Simulation summary

| crystal | space group | case | functional | result | measured |
|---|---|---|---|---|---|
| Fe4As2O9 | P21/c, #14 | - | PBE+U | cell length a 6.014 Å; lattice constant b 8.353 Å; length of lattice vector c 8.004 Å; cell angle beta (conventional cell) 90.10 deg | - |
| Nb2WMoSe8 | Pmm2, #25 | -0.5% biaxial strain in the (010) plane | r2SCAN+D3(BJ) | cell length a 3.360 Å; lattice constant b 12.89 Å; length of lattice vector c 5.824 Å; crystallographic density D_x 7.225 g/cc; nearest-neighbor distance averaged over all atoms 2.541 Å; shortest bond length from Se to its first coordination sphere 2.522 Å | - |
| Ba2LiOsO6 | Fm-3m | +0.75% biaxial strain in the (111) plane | DFT (PBE) | cell length a 8.230 Å; crystallographic density D_x 6.766 g/cc; nearest-neighbor distance averaged over all atoms 2.140 Å; shortest bond length from O to its first coordination sphere 1.916 Å; maximum first-shell O–neighbour separation r_max 1.916 Å; strain along the (111) plane normal -0.393 % | unstrained Ba2LiOsO6 (double perovskite, Fm-3m): a = 8.105 Å |
| tetragonal zirconium trialuminide | - | - | r2SCAN meta-GGA | cell length a 3.998 Å; length of lattice vector c 17.22 Å; crystallographic density D_x 4.156 g/cc; nearest-neighbor distance averaged over all atoms 2.828 Å; shortest bond length from Zr to its first coordination sphere 2.829 Å; maximum first-shell Zr–neighbour separation r_max 3.016 Å | a = 4.01, c = 17.32 Å (tetragonal), density 4.1 g/cm³ (tetragonal) |
| ordered TlCl0.25Br0.75 | Cmmm, #65 | - | DFT (PBE) | cell length a 8.013 Å; lattice constant b 16.02 Å; length of lattice vector c 4.008 Å; crystallographic density D_x 7.053 g/cc; nearest-neighbor distance averaged over all atoms 3.440 Å | - |
| NbWTe4 | P-6m2, #187 | +2% biaxial strain in the (0001) plane | rev-vdW-DF2 | cell length a 3.673 Å; length of lattice vector c 13.72 Å; crystallographic density D_x 8.157 g/cc; nearest-neighbor distance averaged over all atoms 2.783 Å; shortest bond length from W to its first coordination sphere 2.761 Å; maximum first-shell W–neighbour separation r_max 2.761 Å | - |
| ZrSnSSe3 | P3m1, #156 | -1.2% biaxial strain in the (0001) plane | r2SCAN+D3(BJ) | cell length a 3.730 Å; length of lattice vector c 12.34 Å; crystallographic density D_x 5.348 g/cc; nearest-neighbor distance averaged over all atoms 2.645 Å; shortest bond length from Se to its first coordination sphere 2.685 Å; maximum first-shell Se–neighbour separation r_max 2.693 Å | - |
| MgTi2P2O10 | P21/c, #14 | - | DFT (PBEsol) | cell length a 7.358 Å; lattice constant b 7.424 Å; length of lattice vector c 7.306 Å; crystallographic density D_x 3.265 g/cc; nearest-neighbor distance averaged over all atoms 1.627 Å; cell angle beta (conventional cell) 119.3 deg | a = 7.367, b = 7.385, c = 7.373 Å (powder X-ray diffraction, on the paper's own axes) |
| In4GaAlSb6 | Cm, #8 | +3% uniaxial strain along [100] | DFT (PBEsol) | cell length a 20.25 Å; lattice constant b 4.479 Å; length of lattice vector c 8.984 Å; crystallographic density D_x 5.391 g/cc; nearest-neighbor distance averaged over all atoms 2.737 Å; shortest bond length from Al to its first coordination sphere 2.692 Å | - |
| BiSb5Se3Te6 | - | two-dimensional (2D) nanosheet, +0.75% uniaxial strain along a shortest lattice vector | DFT (PBEsol) | cell length a 4.206 Å; lattice constant b 21.69 Å; nearest-neighbor distance averaged over all atoms 2.971 Å; out-of-plane distance between the outermost atoms 7.085 Å; shortest bond length from Se to its first coordination sphere 2.988 Å; maximum first-shell Se–neighbour separation r_max 3.044 Å | - |
| LaCoAsO | P4/nmm, #129 | at 4 GPa | DFT (PBEsol) | cell length a 3.964 Å; length of lattice vector c 8.183 Å; crystallographic density D_x 7.457 g/cc; nearest-neighbor distance averaged over all atoms 2.314 Å; mean distance d_avg of the 4 nearest atoms from the Co site 2.297 Å | LaCoAsO (1111-type tetragonal, P4/nmm) at ambient pressure: a = 4.048, c = 8.462 Å (300 K, X-ray powder diffraction) |
| antifluorite K2ReCl6 | Fm-3m | - | DFT (PBEsol) | cell length a 9.774 Å; crystallographic density D_x 3.394 g/cc; nearest-neighbor distance averaged over all atoms 2.595 Å | a = 9.88 Å (K2PtCl6 type (J1_1)), density 3.34 g/cm³ |